AgCd2CCl (Imma), Cm order
functional: GGA-PBE
volume: 19 Å³/atom

IrPdNi2Si2Ge2 (Pm)
functional: GGA-PBEsol
volume: 14 Å³/atom

Fe4Co5Pd (Cmmm)
functional: GGA-PBE
density of states within about 0.2 eV of the Fermi level: 0.895 states/eV per atom
spin polarisation near the Fermi level: -62.98 %
largest spin moment on one atom: 2.621 μB

NaCoZr2F11 (C2/m), +2% uniaxial strain along [010], other dimensions held
functional: GGA-PBEsol
net moment: 0.2 μB/atom

VMnAlC (P-6m2)
functional: GGA-PBE
net moment: 0.3 μB/atom

KLaZr2Se6 (P4/mmm)
functional: PET-OMat-S (machine-learned potential)
energy of formation: -1.3 eV/atom

ordered ZnS0.5Se0.5 (R3m)
functional: GGA-PBEsol
volume: 21 Å³/atom

PbSrZr2O6 (Cmmm), on the lattice of BaSrZr2O6
functional: MS2
calculated smallest direct gap: 3.245 eV

hexagonal Ta2N (P-31m)
functional: GGA-PBE
density of states within about 0.2 eV of the Fermi level: 0.351 states/eV per atom

TaVO5 (P2/m), at 15 GPa
functional: GGA-PBEsol
density: 6.905 g/cm³
mean distance to the nearest neighbour: 1.826 Å
shortest distance from V to its first shell of neighbours: 1.756 Å
longest distance from V to its first shell of neighbours: 2.052 Å
change in volume: -14.11 %

Pb2BiTaO6 (Amm2), +0.8% biaxial strain in the (001) plane
functional: GGA-PBE
mean electron mass: 0.60 m_e

CrB-type SrSi, -1.2% biaxial strain in the (100) plane
functional: PET-OMAD-S (machine-learned potential)
volume: 26 Å³/atom
measured: unstrained SrSi (Cmcm): volume = 27.64 Å³/atom (diffraction)